How well do first-principles methods describe NaAuBr4·2H2O (Pnma)?

### Volume
| source | value | notes |
|---|---|---|
| expt. | 18.96 Å³/atom | 293 K, diffraction |
| r2SCAN+rVV10 | 18 Å³/atom | calculated |